Calculated properties

formula & space group & system & theory & remark & result & measured \\
\hline
hexagonal LiO & P63/mmc & - & DFT (PBEsol) & - & mean atomic volume 8.0 Å3/atom & volume 8.47 Å³/atom (diffraction) \\
AgInPI & R3m, No. 160 & - & DFT (PBE) & - & calculated band gap 0.00 eV & - \\
trigonal Se & - & +2% [0001] uniaxial strain, lateral dimensions fixed & PBE+D3(BJ) & doubtful: the gap is so narrow that the bands may be inverted & electron effective mass m* 0.07 m₀ & - \\
cubic Li$_{2}$S & - & - & PET-MAD-S 1.6 (machine-learned potential) & without LO-TO splitting & highest-frequency Γ mode without LO–TO splitting 373 cm-1 & highest zone-centre phonon 373 cm⁻¹ (powder, Raman spectroscopy) \\
RuIr & Pm-3m, No. 221 & - & TPSS & - & formation energy 0.60 eV/atom & - \\
KLaZr$_{2}$O$_{6}$ & P4/mmm, No. 123 & - & r2SCAN meta-GGA & doubtful & hole effective mass (harmonic mean over directions) 1.641 m₀ & - \\
Ba3MgNb2O9 & P-3m1 & at 10 GPa & HSE06@PBE & - & calculated minimum direct band gap 4.936 eV & - \\
VAl & P-6m2 & - & DFT (PBEsol) & - & mean atomic volume 14.2 Å3/atom & - \\
Ag$_{2}$CoSnO$_{4}$ & C2/m, No. 12 & spin polarization neglected & DFT (PBE) & - & calculated band gap 0.00 eV & - \\
YVO$_{4}$ & I4$_{1}$/amd, No. 141 & +1.5% axial strain in the [110] direction & DFT (PBEsol) & - & calculated minimum direct band gap 2.887 eV & unstrained YVO4 (I41/amd): band gap 3.7 eV (host lattice of activated phosphor) \\
body-centered cubic Pb & - & - & PET-OMat-S (machine-learned potential) & doubtful: the cell is unstable against strain in DFT & elastic stiffness coefficient c$_{11}$ 35.21 GPa; elastic stiffness coefficient c$_{12}$ 44.54 GPa; elastic stiffness coefficient c$_{44}$ 17.33 GPa & - \\
ordered Ge$_{1.5}$Si$_{1.5}$N$_{4}$ & Pm, No. 6 & +2% (010) biaxial strain & DFT (PBEsol) & doubtful & hole effective mass (harmonic mean over directions) 4.059 m₀; elastic strain energy 12.68 meV/atom & - \\
TiFeO$_{3}$ & R3c, No. 161 & - & DFT (PBEsol) & - & density of electronic states g(E) within roughly 0.2 eV on either side of the Fermi level 0.503 states/eV per atom & - \\
Ga3V3P8 & P-6 & - & DFT (PBEsol) & - & density of electronic states g(E) within roughly 0.4 eV on either side of the Fermi level 0.439 states/eV per atom & - \\
HfZrVTe$_{6}$ & P3m1, No. 156 & +4.5% axial strain in the [1-100] direction & PBE+D3(BJ) & - & a 3.910 Å; c lattice constant 19.06 Å; density ρ 7.353 g/cm3; average nearest-neighbor distance ⟨d$_{NN}$⟩ 2.815 Å; shortest Hf–neighbor distance in the first coordination shell 2.857 Å; maximum first-shell bond length around hafnium 2.889 Å & - \\
GeS & Fm-3m, No. 225 & with the lattice vectors of GeSe & LDA (VWN) & - & calculated band gap 0.18 eV & unstrained GeS (Pnma): band gap 1.6 eV \\
CoPd & Cmmm, No. 65 & -1% axial strain in the [001] direction & MACE-MPA-0 (machine-learned potential) & - & mean atomic volume 13.4 Å3/atom & - \\
Pd$_{6}$GeBi & R-3m, No. 166 & +3% (0001) biaxial strain & r2SCAN meta-GGA & - & strain component in the direction normal to (0001) -2.389 % & - \\
Bi2FeAlO6 & R3 & +1.5% biaxial strain in the (0001) plane & DFT (PBE) & - & strain component in the direction normal to (0001) -0.697 % & - \\
ZrTiCrC & P-6m2, No. 187 & - & DFT (PBEsol) & - & mean atomic volume 14.1 Å3/atom & - \\
rock salt CdO & - & +1.6% axial strain in the [110] direction & PET-OMat-S (machine-learned potential) & - & mean atomic volume 13.8 Å3/atom & unstrained CdO (Fm-3m): volume 12.94 Å³/atom (diffraction) \\
rhombohedral KNbO3 & R3m & - & r2SCAN meta-GGA & doubtful & hole effective mass (harmonic mean over directions) 1.614 m₀ & - \\
TiWAl$_{6}$ & P4/mmm, No. 123 & - & DFT (PBEsol) & - & density ρ 5.416 g/cm3; average nearest-neighbor distance ⟨d$_{NN}$⟩ 2.681 Å; a 3.792 Å; c lattice constant 8.395 Å; avg. NN distance at the W site (12 neighbors) 2.782 Å & - \\
CoMoS$_{2}$Se$_{2}$ & - & two-dimensional (2D) nanosheet, uniaxial strain of +3% in the sheet plane, transverse to the shortest primitive vector & DFT (PBE) & - & density of electronic states g(E) within roughly 0.2 eV on either side of the Fermi level 0.519 states/eV per atom; spin polarization near the Fermi level 61.99 %; max. atomic spin moment m$_{s}$ 0.798 μ_B; elastic strain energy 5.373 meV/atom; uniaxial stress (tension positive) 1.926 N/m & - \\